| Formula | Symmetry | System | Functional | Remark | Maximum zone-center phonon frequency (no LO-TO splitting) [1/cm] | experimental value |
|---|---|---|---|---|---|---|
| wurtzite CdSe | P63mc | +3% uniaxial strain along [0001] | DFT-PBEsol | without LO-TO splitting | 177 | - |
| BiOF | R-3m | - | DFT-PBEsol | without LO-TO splitting | 474 | - |
| Sc3AlN4 | P4/mmm | +1.2% uniaxial strain along [110] | DFT-PBEsol | without LO-TO splitting | 747 | - |
| Al2ZnSnO6 | P-6m2 | - | rigid-ion Morse (force field) | without LO-TO splitting | 819 | - |
| C15 NaPt<sub>2</sub> | Fd-3m, no. 227 | - | DFT-PBE | without LO-TO splitting | 232 | - |
| Ag1 Mo2 Pt1 | Pmm2, no. 25 | - | PET-OMat-S (machine-learned potential) | without LO-TO splitting | 222 | - |
| Hg6 S5 Se1 | P3m1, no. 156 | - | Stillinger-Weber (force field) | without LO-TO splitting | 347 | - |
| α-CuInSe<sub>2</sub> | - | +1.5% equibiaxial strain in (001), other strain components zero | PET-OMat-S+D3(BJ) (machine-learned potential) | without LO-TO splitting | 200 | unstrained CuInSe2 (I-42d): highest zone-centre phonon 212 cm⁻¹ (unpolarised far-infrared reflectivity) |